Computed values

CaRh2 (Fd-3m, no. 227)
functional: DFT-PBEsol
density of states within about 0.2 eV of the Fermi energy: 1.056 states/eV per atom

AgGaTe2 (R3m, no. 160)
functional: rev-vdW-DF2
density of states within about 0.2 eV of the Fermi energy: 0.587 states/eV per atom
avg. Fermi velocity v_F: 6.238 10⁵ m/s

ilmenite TiFeO3 (R-3, no. 148), +1% uniaxial strain parallel to [0001]
functional: SevenNet-0 (machine-learned potential)
mean atomic volume: 11 Å3/atom
experimental value: unstrained TiFeO3 (R-3): volume = 10.53 Å³/atom (diffraction)

ordered Mg0.5Zn0.5O (P3m1, no. 156)
functional: rigid-ion Morse (force field)
energy relative to the R3m phase: -21.87 meV per atom

CuInSe2 (R3m, no. 160), +2% uniaxial strain parallel to [11-20]
functional: DFT-PBEsol
a-axis length: 4.063 Å
c-axis length: 19.93 Å
mass density: 5.791 g/cc
mean nearest-neighbor separation: 2.453 Å
shortest Cu nearest-neighbour distance: 2.396 Å
d_max from Cu to its first coordination shell: 2.484 Å
experimental value: unstrained CuInSe2 (chalcopyrite, I-42d): density = 5.65 g/cm³

Mo3SiC4 (P-43m, no. 215), using the Sn3SiC4 cell parameters
functional: DFT-PBEsol
mean nearest-neighbor separation: 2.064 Å
avg. NN distance at the Mo site (4 neighbors): 2.129 Å

YScAl2N4 (Pmm2, no. 25)
functional: DFT-PBEsol
hole effective mass (harmonic mean over directions): 0.420 m_0

ordered Cd0.5Zn0.5S (P3m1, no. 156), +1.5% uniaxial strain parallel to [1-100]
functional: PET-MAD-S 1.6 (machine-learned potential)
strain energy E_s: 0.860 meV per atom
uniaxial stress σ (positive in tension): 0.869 GPa